DFT results

[r²SCAN+rVV10] Sc₆Ru₇Al₁₆ (Fm3̄m, cubic): bulk elastic modulus = 142 GPa
[DFT (r2SCAN)] ScO2 (C2/m): bulk elastic modulus = 191 GPa
[r²SCAN+rVV10] Hg₇Cd₈TaTe₈Se₈ (P1, triclinic): bulk elastic modulus = 42 GPa
[r²SCAN+rVV10] CaSbS₂Br (Pnma, orthorhombic): bulk elastic modulus = 34 GPa
[r²SCAN+U] Sr7Cu16ZnO24 (Cm): bulk elastic modulus = 101 GPa
[r²SCAN+U+rVV10] MnMoTeO₆ (P2₁2₁2, orthorhombic): bulk elastic modulus = 67 GPa
[r²SCAN+rVV10] Sm10Sb3Te3 (P-62m): bulk elastic modulus = 69 GPa
[r²SCAN+rVV10] Sc₂SbTe (R3̄m, rhombohedral): bulk elastic modulus = 70 GPa
[r²SCAN+rVV10] Ba₃Ag₄Bi₄ (Immm, orthorhombic): bulk elastic modulus = 48 GPa
[DFT (r2SCAN)] marcasite-type ruthenium diantimonide (Pnnm, orthorhombic): bulk elastic modulus = 126 GPa
[DFT (r2SCAN)] Ni₇VS₁₆ (R3̄, rhombohedral): bulk elastic modulus = 93 GPa
[DFT (r2SCAN)] zirconium silicon telluride (P4/nmm, tetragonal): bulk elastic modulus = 40 GPa [observed: bulk modulus 40.9 GPa (single crystal, high-pressure single-crystal X-ray diffraction)]
[r²SCAN+rVV10] ScZr₃ (P6₃/mmc, hexagonal): bulk elastic modulus = 87 GPa
[r²SCAN+rVV10] SmCrB₄ (Pbam, orthorhombic): bulk elastic modulus = 201 GPa
[DFT (r2SCAN)] Hf2VAl3 (R-3m): bulk elastic modulus = 128 GPa
[r²SCAN+rVV10] PtTl (P6₃/mmc, hexagonal): bulk elastic modulus = 116 GPa